First-principles data

Q: What does r²SCAN+rVV10 give for C19H13BrO3S in P-1, No. 2?
A: The volume is 10.2 Å³/atom.

Task: estimate the r²SCAN+rVV10 result for Cs2Pb2TeSe2 in C2/m, No. 12.
Answer: volume 38.5 Å³/atom

Task: estimate the r²SCAN result for Fe3RhIr6 in P21/m.
Answer: volume 13.6 Å³/atom

Q: What does r²SCAN give for La5Ru2Sn in I4/mcm, No. 140?
A: The volume is 28.9 Å³/atom.

As measured, C6H7CdI2NO (P-1) has a volume of 15.22 Å³/atom (293 K, diffraction).
Q: What does r²SCAN+rVV10 give for C6H7CdI2NO in P-1, No. 2?
A: The volume is 14.8 Å³/atom.

Q: What does r²SCAN+rVV10 give for NiIn2SnTe in P4/mmm, No. 123?
A: The volume is 24.6 Å³/atom.

Q: What does r²SCAN+U give for MgMn3TiO8 in Cm, No. 8?
A: The volume is 11.3 Å³/atom.

Task: estimate the r²SCAN result for Y4PdZn2Al in R-3m.
Answer: volume 22.5 Å³/atom

Q: What does r²SCAN give for Hf3FeSi3 in C2/m, No. 12?
A: The volume is 16.0 Å³/atom.

Q: What does r²SCAN+rVV10 give for Rb4PdAs2S8 in P-1?
A: The volume is 28.3 Å³/atom.

Q: What does r²SCAN+U give for CeYCl3 in C2/m?
A: The volume is 28.4 Å³/atom.

Task: estimate the r²SCAN+U result for KUO2(CO3) in P63/mmc.
Answer: volume 14.5 Å³/atom

Q: What does r²SCAN+rVV10 give for Ba2HfS4 in P21/m, No. 11?
A: The volume is 29.7 Å³/atom.

Task: estimate the r²SCAN result for Ag6TeS2 in C2/c, No. 15.
Answer: volume 21.9 Å³/atom

Q: What does r²SCAN+rVV10 give for SrSnS3 in R-3?
A: The volume is 25.7 Å³/atom.

Measurements on HoCoO3 (Pnma) find a volume of 10.27 Å³/atom (diffraction).
Task: estimate the r²SCAN+U result for HoCoO3 in Pnma.
Answer: volume 10.1 Å³/atom

Q: What does r²SCAN give for Sc2Rh3Ge5 in Cmc21, No. 36?
A: The volume is 16.4 Å³/atom.

Task: estimate the r²SCAN+rVV10 result for Tm2Te5 in Cmcm.
Answer: volume 28.7 Å³/atom

Task: estimate the r²SCAN result for tetragonal tungsten bronze Ba3TiNb4O15.
Answer: volume 13.8 Å³/atom

Task: estimate the r²SCAN result for Pt9ZnIn2 in P4/mmm.
Answer: volume 15.7 Å³/atom

Q: What does r²SCAN give for Co2NiZn in P4mm, No. 99?
A: The volume is 11.3 Å³/atom.

Task: estimate the r²SCAN result for Ti8Mo2Rh in C2/m, No. 12.
Answer: volume 16.2 Å³/atom

In the lab, C16H12O2S9 (P-1) shows a volume of 12.78 Å³/atom (150 K, diffraction).
Task: estimate the r²SCAN+rVV10 result for C16H12O2S9 in P-1, No. 2.
Answer: volume 12.4 Å³/atom

Q: What does r²SCAN give for CaNi3In2 in P6/mmm, No. 191?
A: The volume is 17.6 Å³/atom.

Q: What does r²SCAN+rVV10 give for K7O2I2Br in I4/mmm, No. 139?
A: The volume is 30.9 Å³/atom.

Experiment gives RbClO4 (F-43m) a volume of 18.65 Å³/atom (diffraction).
Q: What does r²SCAN give for high-temperature cubic RbClO4?
A: The volume is 18.4 Å³/atom.

In the lab, Nb5As3 (Pnma) shows a volume of 16.90 Å³/atom (diffraction).
Q: What does r²SCAN give for Nb5As3 in Pnma?
A: The volume is 17.1 Å³/atom.

Task: estimate the r²SCAN result for Au4Be3 in I4/mmm, No. 139.
Answer: volume 13.5 Å³/atom

Task: estimate the r²SCAN+rVV10 result for LiPbSb in P4/nmm, No. 129.
Answer: volume 25.5 Å³/atom

Task: estimate the r²SCAN+rVV10 result for Sr3Pd4Bi2Sb2 in P-3m1.
Answer: volume 25.2 Å³/atom

Task: estimate the r²SCAN result for Zr12In3Ga in P4/mmm.
Answer: volume 21.8 Å³/atom

Q: What does r²SCAN give for Co3Sn2 in Pnma, No. 62?
A: The volume is 15.3 Å³/atom.